cobalt indium chromium oxide (Co2InCrO5) [P63/mmc]
functional: PBE+U
net magnetic moment μ: 0.0 μB per atom

Al4Mn intermetallic [R-3m], at 4.5 GPa
functional: DFT (LDA)
net magnetic moment μ: 0.3 μB per atom

spinel MnNi2O4
functional: PBE+U
net magnetic moment μ: 1.0 μB per atom

molybdenum zirconium tantalum selenide (MoZrTaSe6), nanosheet
functional: DFT (LDA)
net magnetic moment μ: 0.0 μB per atom

S5SeSn2V [P3m1], -2.4% uniaxial strain along [1-100]
functional: DFT (LDA)
net magnetic moment μ: 0.1 μB per atom

La2FeAlO6 [Fm-3m], at 5 GPa
functional: r2SCAN+rVV10
net magnetic moment μ: 0.5 μB per atom

manganese iron fluoride (Mn3FeF10) [P21/c]
functional: DFT (r2SCAN)
net magnetic moment μ: 1.4 μB per atom

NiO [R-3m], +1.2% uniaxial strain along [0001]
functional: DFT (LDA)
net magnetic moment μ: 0.0 μB per atom

vanadium iron zinc oxide (V5Fe4Zn3O16) [P-4m2]
functional: DFT (r2SCAN)
net magnetic moment μ: 1.0 μB per atom

inverse Heusler Fe2NiSi, at 10 GPa
functional: DFT (LDA)
net magnetic moment μ: 1.0 μB per atom
lab value: Fe2NiSi (inverse Heusler, Hg2CuTi type, F-43m) at ambient pressure: saturation moment per atom 1.025 μB (SQUID magnetometry)

iron nickel boride (FeNiB2) [Amm2]
functional: DFT-PBE
net magnetic moment μ: 0.3 μB per atom

Mn3NiAs2O9 [C2]
functional: DFT (r2SCAN)
net magnetic moment μ: 0.0 μB per atom